First-principles data

Within GGA-PBEsol, Al2CuNi2 in I4/mmm is found to have a volume of 11.9 Å^3/atom. CoCuIn2 in P4/mmm was studied in r²SCAN (remark: not the ground state; doubtful: it includes the strain energy of another functional's geometry), where its ΔE_f equals 0.14 eV atom⁻¹. EuMnBi2 in P4/nmm (on the lattice of CaMnBi2) was studied in GGA-PBEsol, where its maximum site-projected spin moment equals 6.534 μ_B. Experimentally, unstrained EuMnBi2 (tetragonal layered AMnBi2 type, I4/mmm) has an ordered moment of 7 μB (single crystal, for Eu, 1.4 K, pulsed-field magnetization). Within GGA-PBE, Cu2CaSrO4 in I4/mmm ((001) in-plane biaxial strain of +0.5%) is found to have a volume of 12.9 Å^3/atom. Within PET-OMat-S (machine-learned potential), Mn2OS in P-4m2 is found to have a bulk modulus B_0 of 71 GPa. WZr2Hf2C5 in R-3m ((0001) in-plane biaxial strain of -0.5%) was studied in PET-OMAD-S (machine-learned potential), where its volume equals 11.8 Å^3/atom. Within PW91, FeB in Pnma (moments aligned ferromagnetically) is found to have a computed band gap E_g of 0.00 eV. Experimentally, FeB (Pnma) has a band gap of 0 eV (a metal, no gap). TiZrCd2O6 in P4/mmm was studied in MACE-MPA-0 (machine-learned potential) (remark: without LO-TO splitting), where its maximum zone-center phonon frequency (no LO-TO splitting) equals 770 cm-1. TeSe in P4/mmm was studied in GGA-PBEsol, where its a-axis lattice constant equals 4.194 Å, its lattice parameter c equals 2.979 Å, its density ρ equals 6.547 g/cm³, its average distance from each atom to its closest neighbor equals 2.965 Å, its minimum first-shell coordination distance d_min of Te equals 2.965 Å and its largest Te–ligand distance in the first coordination shell equals 2.979 Å. Within PBE+D3(BJ), MoWV2S8 in Pmm2 ((010) in-plane biaxial strain of +3%) is found to have an a-axis lattice constant of 3.238 Å, a lattice constant b of 11.63 Å, a lattice parameter c of 5.615 Å, a density ρ of 5.010 g/cm³, an average distance from each atom to its closest neighbor of 2.376 Å and a minimum first-shell coordination distance d_min of Mo of 2.404 Å. HfMoN2 in P-3m1 (P-3m1 order with 8% unlike pairs) was studied in PET-OMat-S (machine-learned potential), where its bulk modulus B_0 equals 273 GPa. Within r²SCAN, Ba2TiPbO6 in P4/mmm (remark: doubtful: the gap is so narrow that the bands may be crossed or inverted) is found to have a computed lowest direct bandgap of 0.267 eV.